First-principles data

Q: What does r2SCAN give for Sr12Ga14O33 [I-4]?
A: The density is 4.23 g/cm³, the energy above competing phases is 37 meV/atom and the cohesive energy is 5.16 eV/atom.

Task: estimate the the study of a defect (r²SCAN+rVV10, against HSE06's band edges) result for C-site vanadium in C<sub>6</sub>H<sub>12</sub>O [Pc, No. 7].
Answer: defect's formation energy in mid-gap, under the growth that favours it 5.10 eV

Task: estimate the r²SCAN+rVV10 result for the (130) surface of Sr2F5 [Ibam].
Answer: work function 6.8 eV

Experimentally, BaZnAsF (P4/nmm) has a bulk modulus of 56 GPa (powder, synchrotron XRD in a diamond anvil cell to 17.5 GPa).
Q: What does r2SCAN give for BaZnAsF [P4/nmm, No. 129]?
A: The bulk modulus is 55 GPa.